Calculated properties

We ran DFT (PBEsol) on MgSnPbTe3 in Imm2 (remark: without LO-TO splitting) and found that its ω_max(Γ) is 183 cm-1.
Experiment gives BaSi2 (orthorhombic, Pnma) a highest zone-centre phonon of 486 cm⁻¹ (film, Raman microscopy). We ran DFT (PBEsol) on trigonal BaSi2 in P-3m1 (remark: without LO-TO splitting) and found that its ω_max(Γ) is 415 cm-1.
When Ca3Ag in P-6m2 is calculated with DFT (PBEsol) (remark: without LO-TO splitting), the ω_max(Γ) is 160 cm-1.
When HfAg2 in P4/nmm (at 7.5 GPa) is calculated with PET-OMat-S (machine-learned potential) (remark: without LO-TO splitting), the ω_max(Γ) is 179 cm-1.
When InGa3NP2As in #25 ((001)-plane biaxial strain: -1.5%) is calculated with DFT (r2SCAN) (remark: without LO-TO splitting), the ω_max(Γ) is 563 cm-1.
When CdZn4S2Te3 in #160 ((10-10)-plane biaxial strain: +1.6%) is calculated with MACE-MPA-0+D3(BJ) (machine-learned potential) (remark: without LO-TO splitting), the ω_max(Γ) is 289 cm-1.
When Pd5GeP in #123 is calculated with hybrid DFT (HSE06) (remark: without LO-TO splitting), the ω_max(Γ) is 342 cm-1.
When Cd2HgSeTe2 in #8 (under +3.38% shear between [001] and [010]) is calculated with PET-OMat-S (machine-learned potential) (remark: without LO-TO splitting), the ω_max(Γ) is 162 cm-1.
When Ba2Bi2O5 in P21/c is calculated with DFT (PBEsol) (remark: without LO-TO splitting), the ω_max(Γ) is 576 cm-1.
We ran DFT (r2SCAN) on Be3ZnSe4 in #215 (at 7.5 GPa) (remark: without LO-TO splitting) and found that its ω_max(Γ) is 605 cm-1.
When Ta2Si in #140 ((001)-plane biaxial strain: +3%) is calculated with DFT (r2SCAN) (remark: without LO-TO splitting), the ω_max(Γ) is 461 cm-1.
When chalcopyrite CuGaTe2 (uniaxial [100] strain of +1%) is calculated with PET-OMat-S (machine-learned potential) (remark: without LO-TO splitting), the ω_max(Γ) is 194 cm-1.
When Zn2Hg2SSeTe2 in #35 is calculated with DFT (PBEsol) (remark: without LO-TO splitting), the ω_max(Γ) is 257 cm-1.
In the lab, InSe (P63/mmc) shows a highest zone-centre phonon of 227 cm⁻¹ (micro-Raman at room temperature). We ran PET-OMAD-S+D3(BJ) (machine-learned potential) on β-InSe in #194 (remark: without LO-TO splitting) and found that its ω_max(Γ) is 230 cm-1.
We ran DFT (r2SCAN) on Co5Al4Ge in P4/mmm (-0.5% uniaxial strain along [001]) (remark: doubtful: the run may have ended in a false, metastable or unconverged electronic or spin state; without LO-TO splitting) and found that its ω_max(Γ) is 395 cm-1.
We ran BEEF-vdW on RuRh3 in #47 (remark: without LO-TO splitting) and found that its ω_max(Γ) is 219 cm-1.
When Sc2In2YN5 in R3m is calculated with PBEsol0 (remark: without LO-TO splitting), the ω_max(Γ) is 651 cm-1.
When TaWMo2As4 in #25 is calculated with PET-MAD-S 1.6 (machine-learned potential) (remark: without LO-TO splitting), the ω_max(Γ) is 282 cm-1.
When Hg2Zn3S2Te3 in Imm2 (-1% uniaxial strain along [100]) is calculated with DFT (PBEsol) (remark: without LO-TO splitting), the ω_max(Γ) is 270 cm-1.
When TaRuVN3 in P3 is calculated with DFT (PBEsol) (remark: without LO-TO splitting), the ω_max(Γ) is 672 cm-1.
We ran hybrid DFT (HSE06) on ZrRh2Cu in #225 (remark: without LO-TO splitting) and found that its ω_max(Γ) is 179 cm-1.
We ran SevenNet-l3i5+D3(BJ) (machine-learned potential) on NbOFBr2 in #5 (remark: without LO-TO splitting) and found that its ω_max(Γ) is 675 cm-1.
We ran MACE-MPA-0 (machine-learned potential) on TiAl2 in Cmmm (remark: without LO-TO splitting) and found that its ω_max(Γ) is 340 cm-1.
We ran DFT (r2SCAN) on Sr2Sn4Te5S in #12 (remark: without LO-TO splitting) and found that its ω_max(Γ) is 223 cm-1.